vanadium mononitride (P6_3/mmc, no. 194); r2SCAN meta-GGA; enthalpy of formation: -1.3 eV atom⁻¹; vs experiment: VN (B1, Fm-3m): formation enthalpy = -217.3 kJ/mol, or -1.126 eV/atom
PtV2Te3 (P3m1, no. 156); r2SCAN+rVV10; enthalpy of formation: -0.4 eV atom⁻¹
hafnium titanate (P-42_1m, no. 113); r2SCAN+U; enthalpy of formation: -3.6 eV atom⁻¹; vs experiment: HfTiO4 (orthorhombic alpha-PbO2 type, disordered, Pbcn): formation enthalpy = -2034 kJ/mol (powder, 298 K, oxide-melt solution calorimetry with tabulated oxide enthalpies)
NaScGaZr2N5 (P3m1, no. 156); r2SCANh; enthalpy of formation: -1.5 eV atom⁻¹
LuPtIn (P-62m, no. 189); r2SCAN meta-GGA; enthalpy of formation: -1.1 eV atom⁻¹
MnCo3Ga8 (P4/mmm); r2SCAN meta-GGA; enthalpy of formation: -0.2 eV atom⁻¹
GaAlBN3 (P21); r2SCAN meta-GGA; enthalpy of formation: -1.2 eV atom⁻¹
Ir2MoGa (I4/mmm, no. 139); DFT (PBEsol); enthalpy of formation: -0.2 eV atom⁻¹
Ti2GeWN6 (P2_1/c, no. 14); r2SCAN meta-GGA; enthalpy of formation: -0.8 eV atom⁻¹
ZrFe2Cu (R3m); r2SCAN meta-GGA; enthalpy of formation: -0.1 eV atom⁻¹
Be2TeSe (I-42d, no. 122); r2SCAN meta-GGA; enthalpy of formation: -0.7 eV atom⁻¹
ZnAl2Si2 (Pmma); r2SCAN meta-GGA; enthalpy of formation: 0.0 eV atom⁻¹
LaGa3O6 (Cmc2_1, no. 36); r2SCAN+rVV10; enthalpy of formation: -2.5 eV atom⁻¹
Ti2NiB3 (R-3m); r2SCAN meta-GGA; enthalpy of formation: -0.8 eV atom⁻¹
Y2ZnGeO6 (C2, no. 5); r2SCAN meta-GGA; enthalpy of formation: -2.9 eV atom⁻¹
SbAsSe4 (P2_1, no. 4); r2SCAN+rVV10; enthalpy of formation: -0.2 eV atom⁻¹
Cr2CuAs2 (Immm, no. 71); r2SCAN+rVV10; enthalpy of formation: -0.3 eV atom⁻¹
TiPtCu2 (Pmm2, no. 25); r2SCAN meta-GGA; enthalpy of formation: -0.4 eV atom⁻¹
LaW4O12 (Im-3m, no. 229); r2SCAN meta-GGA; enthalpy of formation: -2.5 eV atom⁻¹
Ni3ZrO5 (Pc, no. 7); r2SCAN+U; enthalpy of formation: -2.1 eV atom⁻¹
GaCrMoTe4 (P3m1, no. 156); r2SCAN+rVV10; enthalpy of formation: -0.3 eV atom⁻¹
tellurium(IV) oxide (I-42d, no. 122); optB86b-vdW; enthalpy of formation: -1.1 eV atom⁻¹; vs experiment: TeO2 (P41212): formation enthalpy = -322.6 kJ/mol (298 K)
IrAsP (P21/c); r2SCAN meta-GGA; enthalpy of formation: -0.7 eV atom⁻¹
BiNi3O6 (R-3m); r2SCAN+U+rVV10; enthalpy of formation: -0.8 eV atom⁻¹
Fe2ZrS7 (Pmn21); r2SCAN+rVV10; enthalpy of formation: -0.7 eV atom⁻¹
Zn2Mn3O8 (P4_332, no. 212); r2SCAN+U; enthalpy of formation: -1.8 eV atom⁻¹
CaHg2O3 (C2, no. 5); r2SCAN meta-GGA; enthalpy of formation: -1.4 eV atom⁻¹
SrAu4S3 (P2_1/m, no. 11); r2SCAN meta-GGA; enthalpy of formation: -0.7 eV atom⁻¹
Fe2Rh3BeAl4 (P4/mmm, no. 123); r2SCAN meta-GGA; enthalpy of formation: -0.7 eV atom⁻¹
YFeGeH (P4/nmm); DFT (PBEsol); enthalpy of formation: -0.7 eV atom⁻¹
Ag2InSbO6 (P2/m); r2SCAN+rVV10; enthalpy of formation: -1.1 eV atom⁻¹
Pd2InSb (Pmn2_1, no. 31); r2SCAN meta-GGA; enthalpy of formation: -0.5 eV atom⁻¹